Cd3SeTe2 (P-3m1, #164) by r²SCAN -> electronic density of states near the Fermi level (within about 0.2 eV) 0.306 states/eV per atom
AuSnBi (R-3m) by r2SCAN+rVV10 (remark: doubtful: it includes the strain energy of another functional's geometry) -> ΔE_f 0.0 eV per atom
strontium magnesium tantalum oxide (SrMg2Ta2O8) (R3m, #160) by r²SCAN -> ΔE_f -2.9 eV per atom
NbW4Mo (C2/m) by GGA-PBEsol -> electronic density of states near the Fermi level (within about 0.2 eV) 0.410 states/eV per atom, Hill shear modulus 142.7 GPa, Hill-averaged Young's modulus 368.4 GPa, Hill-averaged Poisson ratio 0.291, v_L (polycrystal) 5.479 km s⁻¹, aggregate shear-wave velocity V_S 2.976 km s⁻¹
Nb2WSi3C6 (P3m1, #156) by PET-OMat-S (machine-learned potential) -> bulk modulus K 195 GPa
MnGa4 (Im-3m) by LDA (remark: not the ground state) -> magnetic moment 0.0 Bohr magnetons per atom
Sr2MnWO6 (P21/c) by CHGNet 0.3.0 (machine-learned potential) (remark: not the ground state) -> Hill shear modulus 35.01 GPa, Hill-averaged Young's modulus 94.85 GPa, Hill-averaged Poisson ratio 0.355, v_L (polycrystal) 4.982 km s⁻¹, aggregate shear-wave velocity V_S 2.364 km s⁻¹, elastic-constant Debye temperature T_D 332.4 K
Rh (Fm-3m, #225), (110) plane strained biaxially by +2% by GFN1-xTB (tight binding) -> atomic volume 15 Å^3/atom; vs measured: unstrained Rh (Fm-3m): volume = 13.75 Å³/atom (diffraction)
Mg3Be4STe6 (R3m, #160) by MACE-MPA-0 (machine-learned potential) -> ΔE_f -0.6 eV per atom
C10H8As3O6Nb (C2) by HSE06+D3 -> calculated VBM–CBM gap 2.8 eV
face-centered cubic Ru by EAM (force field) -> Hill shear modulus 208.9 GPa, Hill-averaged Young's modulus 516.4 GPa, C11 559.3 GPa, C12 209.7 GPa, C44 235.3 GPa, Hill-averaged Poisson ratio 0.236; vs measured: Ru (cph, P63/mmc): Young's modulus = 417 GPa; Ru (hcp, P63/mmc): shear modulus = 173 GPa (298 K, annealed), Poisson's ratio = 0.25
Sc-Hf-Fe compound ScHf4Fe5 (P4/mmm, #123) by MACE-MPA-0 (machine-learned potential) -> Hill shear modulus 82.59 GPa, Hill-averaged Young's modulus 208.3 GPa, C11 278.3 GPa, C12 78.31 GPa, C13 78.11 GPa, C33 281.5 GPa
VTi2Si3C6 (P3m1, #156), +2% axial strain in the [11-20] direction by OFR2 -> 589 nm reflectivity 40.34 %, refractive index at a wavelength of 589 nm 4.177, 589 nm extinction coefficient 1.099, refractive index at a wavelength of 193 nm 1.989, 193 nm extinction coefficient 1.782
titanium carbide (Ti6C) (P-31m, #162) by LDA -> electronic density of states near the Fermi level (within about 0.2 eV) 0.989 states/eV per atom
CaCoNiSi2 (I-4m2), on the lattice of CaCoNiGe2 by PBEsol+DMFT -> maximum dynamically screened moment of a d shell in the paramagnetic state 0.312 μB, maximum equal-time d-shell moment 1.398 μB, quasi-particle mass in units of the bare band mass 1.379
CH3Cl (Cmc2_1, #36), pressurized to 6 GPa by rVV10 -> calculated E_g^dir 5.601 eV